First-principles data

With GGA-PBE, we obtain for ordered W0.5Mo0.5N (space group Cm, No. 8) a cell volume per atom of 10.2 A^3/atom. Calculations on ordered Sc0.375Ga0.25Al0.375N (space group P3m1, No. 156) with r²SCAN yield a cell volume per atom of 12.2 A^3/atom. With PET-MAD-S 1.6 (machine-learned potential), we obtain for Nb3Mo3Al2 (space group Pmm2) a cell volume per atom of 16.3 A^3/atom. With TPSS, we obtain for ZrCs2Br3I3 (space group R3m, No. 160) a formation energy of -1.60 eV atom⁻¹. With WC, we obtain for spinel zinc thiochromite (space group Fd-3m, No. 227) a magnetic moment of 0.86 μB/atom. Experimentally, it has a saturation moment per atom of 0.8571 μB (single crystal, in a saturating field, 1.5 K, pulsed-field magnetisation). Calculations on PbHfCaSrO6 (space group F-43m, No. 216) with GGA-PBE yield a theoretical electronic band gap of 2.65 eV. Calculations on In4PAs2Sb (space group Pm) (-3% uniaxial strain along [010], other dimensions held) with MACE-MPA-0 (machine-learned potential) yield a strain energy E_s of 7.305 meV per atom and a σ (uniaxial, tension positive) of -2.622 GPa. Calculations on ordered Cd0.25Hg0.75Se0.5Te0.5 (space group Pm, No. 6) (-1.2% biaxial strain in the (001) plane) with GGA-PBEsol yield an a of 7.646 Å, a b-axis length of 4.423 Å, a lattice parameter c of 7.803 Å, a calculated density of 7.504 g/cm3, a mean nearest-neighbour distance of 2.685 Å and a minimum distance from Te to its nearest neighbors of 2.767 Å. Calculations on Ga5SbN4As2 (space group P3m1, No. 156) with PET-MAD-S 1.6 (machine-learned potential) yield a formation energy of -0.23 eV atom⁻¹. With r²SCAN, we obtain for a freestanding sheet of GeSSe (+2.4% uniaxial strain in its plane, at right angles to a shortest lattice vector, other dimensions held) a strain energy E_s of 4.676 meV per atom and a uniaxial stress (tension positive) of 1.984 N/m. Calculations on Ir2CoAl3 (space group C2/m) (-1.2% uniaxial strain along [010]) with GGA-PBEsol yield a magnetic moment of 0.04 μB/atom. With SevenNet-l3i5 (machine-learned potential), we obtain for SnSiC2 (space group P3m1) a lowest q = 0 optical phonon frequency ν_opt (minus sign if imaginary) of 86.95 cm-1. With LAK, we obtain for Sn6CSi3 (space group Cm, No. 8) a density of states N(E) averaged over approximately E_F ± 0.2 eV of 0.128 states/eV per atom. With rVV10, we obtain for Na6SbBi (space group P-6m2) (remark: doubtful: it includes the strain energy of another functional's geometry) a formation energy of -0.43 eV atom⁻¹. With PBE+D3(BJ), we obtain for CdI2-type hafnium diselenide (-1.5% biaxial strain in the (0001) plane) a lowest q = 0 optical phonon frequency ν_opt (minus sign if imaginary) of 92.01 cm-1. Calculations on YScN2 (space group P4/mmm) (-3% uniaxial strain along [100]) with GGA-PBEsol yield a strain energy E_s of 12.95 meV per atom and a σ (uniaxial, tension positive) of -10.65 GPa. With LAK, we obtain for IrCu2Al (space group R3m) (at 2.5 GPa) a density of states N(E) averaged over approximately E_F ± 0.2 eV of 0.420 states/eV per atom. With CHGNet 0.3.0 (machine-learned potential), we obtain for aluminium sulfide (space group R-3, No. 148) a cell volume per atom of 17.7 A^3/atom. With GGA-PBEsol, we obtain for ordered Na0.5Li0.5S (space group P-3m1, No. 164) a CBM effective mass of 0.50 m0. With AM05, we obtain for CuAu-type InMg (+2% biaxial strain in the (110) plane) a cell volume per atom of 23.4 A^3/atom. Measurements on unstrained InMg (P4/mmm) find a volume of 23.03 Å³/atom (diffraction). Calculations on ordered W0.25Mo0.75Se0.25Te1.75 (space group P3m1, No. 156) with rev-vdW-DF2 yield a cell volume per atom of 24.7 A^3/atom. With r²SCAN, we obtain for ordered TiSi0.5Ge0.5O4 (space group Immm, No. 71) (+1.5% biaxial strain in the (001) plane) a hole effective mass m_h* harmonically averaged over directions of 1.660 m0 and an avg. in-plane stress (+ = tension) of 10.38 GPa. Calculations on selenium (space group C2/m, No. 12) (at 4.5 GPa) with DFT-LDA yield a theoretical electronic band gap of 0.00 eV. Experimentally, Se (P3121) at ambient pressure has a band gap of 1.85 eV (300 K). With vdW-DF-cx, we obtain for PtTiSe4 (space group P2/m, No. 10) (remark: doubtful: it includes the strain energy of another functional's geometry) a formation energy of -0.71 eV atom⁻¹.